Computed values

formula & symmetry & case & experiment & functional & remark & volume [Å³ per atom] \\
\hline
ordered Hf$_{0.75}$Ti$_{0.25}$O$_2$ & P$\bar{4}$m2 & - & - & PET-OMat-S (machine-learned potential) & - & 11 \\
cubic perovskite lead metastannate & - & at a pressure of 8 GPa & PbSnO3 (Fd-3m) at ambient pressure: volume = 15.39 Å³/atom (diffraction) & LDA & - & 12 \\
AlB$_3$N$_4$ & Imm2 & at a pressure of 2 GPa & - & SevenNet-0+D3(BJ) (machine-learned potential) & - & 9 \\
K$_5$CuSe$_3$ & P$\bar{6}$2m & - & - & PBEsol & - & 35 \\
Na3SbO3 & I-43m & at 9 GPa & - & PBE & - & 14 \\
Na$_3$BiSe$_3$ & P2$_1$3 & - & - & PBE & - & 26 \\
Fe$_4$Co$_3$Ni & Im$\bar{3}$m & - & - & PBE & - & 11 \\
lutetium & P6$_3$/mmc & - & volume = 29.50 Å³/atom (diffraction) & PET-OMat-S (machine-learned potential) & - & 30 \\
plattnerite (lead dioxide) & - & [110] axis strained uniaxially by +1.6% & unstrained PbO2 (P42/mnm): volume = 13.87 Å³/atom (diffraction) & PBE & - & 15 \\
WMoO6 & P4/nmm & - & - & PET-MAD-S 1.6 (machine-learned potential) & - & 14 \\
ordered Si$_{0.5}$Ge$_{0.5}$ & Pmma & -2% equibiaxial strain in (010) & - & PET-OMAD-S (machine-learned potential) & - & 21 \\
Pb$_2$FeBiO$_6$ & Fm$\bar{3}$m & - & - & PBEsol & not the ground state & 13 \\